DFT results

Formula  Space group  Case  Functional  Remark  Result  measured
Cd3Hg2ZnTe6  Cm  +1.5% isotropic strain within the (001) plane  Stillinger-Weber (force field)  -  cell volume per atom 33.4 Å³ per atom  -
C2H6Zn  P2_1/c  P = 8 GPa  MACE-MPA-0+D3(BJ) (machine-learned potential)  doubtful: it relaxed to a cell whose proportions differ from the given one's by over 8%  cell volume per atom 7.7 Å³ per atom  -
NbW3S3Se5  P3m1  P = 3 GPa  r2SCAN+D3(BJ)  -  unit cell dimension a 3.254 Å; unit-cell edge length c 24.65 Å; density 8.343 g/cm³; avg. NN distance rNN 2.484 Å; minimum first-shell distance around W 2.411 Å; distance from tungsten to the furthest atom in its first coordination sphere 2.524 Å  -
In4SiO8  C2/m  at the lattice parameters of Y4SiO8  r²SCAN  doubtful  reciprocal of the direction-averaged inverse hole effective mass 5.093 m0  -
Sc5Pt4Sn  P4/mmm  +1.6% uniaxial deformation along [100]  vdW-DF-cx  -  electronic density of states near the Fermi level (within about 0.2 eV) 0.653 states/eV per atom  -
Sc8AsP3S4  R-3m  -  LDA  -  electronic density of states near the Fermi level (within about 0.4 eV) 0.384 states/eV per atom  -
GeSiO4  P-42_1m  (001)-plane biaxial strain: +1.6%, cell clamped out of plane  r²SCAN  -  conduction-band effective mass 0.35 m0  -
AcFeO6Cl  P312  -  HSE06  doubtful  calculated Eg 1.25 eV  -
TiGeO4  I-4m2  -  AM05  -  shear modulus (VRH average) 69.15 GPa; E_Hill 185.4 GPa; single-crystal elastic constant C11 353.0 GPa; single-crystal elastic constant C12 108.8 GPa; single-crystal elastic constant C13 145.4 GPa  -
Cu2CdSiS4  Pmn21  at 7.5 GPa  HSE12  -  calculated Eg 3.07 eV  Cu2CdSiS4 (orthorhombic, Pmn21) at ambient pressure: band gap 2.45 eV
LiH4PCO3  P2_1/c  -  HSE06+D3(BJ)  -  conduction-band effective mass 0.62 m0  -
silicon monoarsenide  R3m  -  LDA  -  shear modulus (VRH average) 27.72 GPa; E_Hill 67.20 GPa; single-crystal elastic constant C11 148.8 GPa; single-crystal elastic constant C12 35.43 GPa; single-crystal elastic constant C13 15.83 GPa  -
cubic boron nitride  -  -1% isotropic strain within the (111) plane  PBEsol  -  lowest Γ-point phonon frequency excluding acoustic modes (imaginary reported as negative) 1051 cm^-1; ⟨ε∞⟩ 4.615; zero-frequency electronic refractive index (directional average) 2.148; linear birefringence (e-ray index minus o-ray index) 0.016  unstrained BN (F-43m): electronic permittivity 4.5; unstrained BN (hexagonal layered (hBN), P63/mmc): size of the birefringence 0.9 (single crystal, at 250 nm, optically negative, imaging spectroscopic ellipsometry); unstrained BN (zinc blende, F-43m): refractive index 2.1 (300 K, infrared)
SnGe3Si6  R3m  -  HISS  -  calculated Eg 0.83 eV  -
Mn2IrCo2AuAl2  Imma  -  SevenNet-l3i5 (machine-learned potential)  doubtful: it relaxed to a cell whose proportions differ from the given one's by over 8%  lowest Γ-point phonon frequency excluding acoustic modes (imaginary reported as negative) 11.25 cm^-1  -
GeC  P63/mmc  -2.4% uniaxial strain along [0001]  r2SCAN+rVV10  without LO-TO splitting  highest optical phonon frequency at Γ 869 cm^-1  -